At the r2SCAN+rVV10 level, KSn(C₂O₄)F [P2₁/c] shows a K phonon band center of 127 cm-1, a Sn phonon band center of 119 cm-1, a C phonon band center of 954 cm-1, an O phonon band center of 491 cm-1 and a F phonon band center of 252 cm-1.
At the r2SCAN+U level, the manganese zirconium tin oxide Mn₂ZrSnO₆ [R3] shows a Mn phonon band center of 187 cm-1, a Zr phonon band center of 221 cm-1, a Sn phonon band center of 211 cm-1 and an O phonon band center of 415 cm-1.
According to r²SCAN, the zinc titanium fluoride ZnTiF₆ [R-3] has a Zn phonon band center of 185 cm-1, a Ti phonon band center of 367 cm-1 and a F phonon band center of 297 cm-1.
At the r²SCAN level, the rubidium scandium oxide RbScO₂ [R-3m] shows a Rb phonon band center of 115 cm-1, a Sc phonon band center of 267 cm-1 and an O phonon band center of 377 cm-1.
At the r2SCAN+U level, Mn2Si(P2O7)2 [C2/c] shows a Mn phonon band center of 184 cm-1, a Si phonon band center of 613 cm-1, a P phonon band center of 645 cm-1 and an O phonon band center of 529 cm-1.
At the r2SCAN+U level, the cobalt indium gallium oxide CoInGaO₄ [Imma] shows a Co phonon band center of 209 cm-1, an In phonon band center of 185 cm-1, a Ga phonon band center of 239 cm-1 and an O phonon band center of 446 cm-1.
At the r²SCAN level, CuInMo2O8 [C2/c] shows a Cu phonon band center of 135 cm-1, an In phonon band center of 161 cm-1, a Mo phonon band center of 268 cm-1 and an O phonon band center of 444 cm-1.
At the r²SCAN level, moganite (SiO2) [C2/c] shows a Si phonon band center of 608 cm-1 and an O phonon band center of 546 cm-1.
According to r²SCAN, the strontium cobalt nitride Sr₃CoN₃ [P6₃/m] has an average phonon wavenumber of 261 cm-1, a first-moment Debye temperature of 501 K, a largest frequency gap in the phonon band structure of 165 cm-1, a zero-point energy (ZPE) of 48.5 meV/atom and a mass-specific isochoric heat capacity at 298 K of 0.409 kJ/(kg K).
According to r2SCAN+U, the silver nickel oxide Ag₂NiO₂ [R-3m] has an average phonon wavenumber of 218 cm-1, a first-moment Debye temperature of 417 K, a largest frequency gap in the phonon band structure of 0 cm-1, a zero-point energy (ZPE) of 40.5 meV/atom and a mass-specific isochoric heat capacity at 298 K of 0.364 kJ/(kg K). Experimentally, Ag2NiO2 (C2/m) has a Debye temperature of 239 K (from the heat capacity's T³ term, on a powder).
At the r2SCAN+rVV10 level, the mercury arsenide HgAs₂ [P-3m1] shows an average phonon wavenumber of 116 cm-1, a first-moment Debye temperature of 222 K, a largest frequency gap in the phonon band structure of 91 cm-1, a zero-point energy (ZPE) of 21.5 meV/atom and a mass-specific isochoric heat capacity at 298 K of 0.205 kJ/(kg K).
At the r²SCAN level, the neodymium ruthenium oxide Nd₂Ru₂O₇ [Fd-3m] shows a Nd phonon band center of 132 cm-1, a Ru phonon band center of 233 cm-1 and an O phonon band center of 421 cm-1.
According to r²SCAN, the cesium hafnium fluoride Cs₂HfF₆ [P-3m1] has a Cs phonon band center of 62 cm-1, a Hf phonon band center of 153 cm-1 and a F phonon band center of 259 cm-1.
According to r²SCAN, the lanthanum gold scandium oxide LaAu₃Sc₄O₁₂ [Im-3] has a La phonon band center of 126 cm-1, an Au phonon band center of 153 cm-1, a Sc phonon band center of 272 cm-1 and an O phonon band center of 439 cm-1.
According to r2SCAN+U, the nickel platinum fluoride NiPtF₆ [P-31c] has a Ni phonon band center of 227 cm-1, a Pt phonon band center of 199 cm-1 and a F phonon band center of 349 cm-1.
According to r²SCAN, the gallium aluminum arsenide GaAl₃As₄ [P-43m] has a Ga phonon band center of 173 cm-1, an Al phonon band center of 304 cm-1 and an As phonon band center of 179 cm-1.